Computed values

At the PBEsol level, the (001) surface of YAsTe (Pnma) (8.0 Å film) shows a surface formation energy of 0.93 J m-2.
Experiment gives ScB2 (P6/mmm) a volume of 10.08 Å³/atom (diffraction). At the PBEsol level, AlB2-type scandium diboride shows an atomic volume of 9.8 Å^3/atom.
At the r2SCAN level, a Ti_Fe center in iron distannide (I4/mcm) (1/8 substitution) (remark: not the ground state) shows a substitutional energy of -0.94 eV.
At the SevenNet-0+D3(BJ) (machine-learned potential) level, P substituting for O (site 2 of 3) in GeS2O8 (C2/m) (1 in 24) shows a substitutional energy of 3.44 eV.